DFT results

crystal & symmetry & method & bulk modulus B$_{0}$ [GPa] & experimental value \\
\hline
Sc$_{2}$OS & P6$_{3}$/mmc, No. 194 & PBE & 128 & - \\
Na3Ni10O20 & P2/m & r²SCAN+rVV10 & 75 & - \\
IrPt$_{2}$B$_{2}$ & R3m, No. 160 & r2SCAN & 254 & - \\
SrYbGa$_{4}$H$_{4}$ & P$\bar{3}$m1, No. 164 & r2SCAN & 55 & - \\
CuTcF6 & P-1 & r2SCAN & 35 & - \\
CaWMoO7 & P-1 & r2SCAN & 86 & - \\
Ga$_{2}$SO$_{2}$F$_{4}$(SO$_{4}$)$_{2}$ & P1, No. 1 & r²SCAN+rVV10 & 36 & - \\
Sr$_{3}$FeN$_{3}$ & P6$_{3}$/m, No. 176 & r2SCAN & 61 & - \\
SrCu$_{2}$Sb$_{2}$ & P4/nmm, No. 129 & r²SCAN+rVV10 & 70 & - \\
SrPdTeO6 & P312 & r²SCAN+rVV10 & 109 & - \\
ScNiC$_{2}$ & P4/nmm, No. 129 & r2SCAN & 197 & - \\
hcp Hf & P6$_{3}$/mmc, No. 194 & PBE & 107 & bulk modulus 109 GPa \\
GdCo$_{2}$Si$_{2}$ & I4/mmm, No. 139 & PBE & 141 & - \\
MgB$_{2}$C$_{2}$ & Pnnm, No. 58 & r2SCAN & 147 & - \\
NiPtTe & Pnma & r2SCAN & 143 & - \\
CaCuP & P6$_{3}$/mmc, No. 194 & r2SCAN & 81 & - \\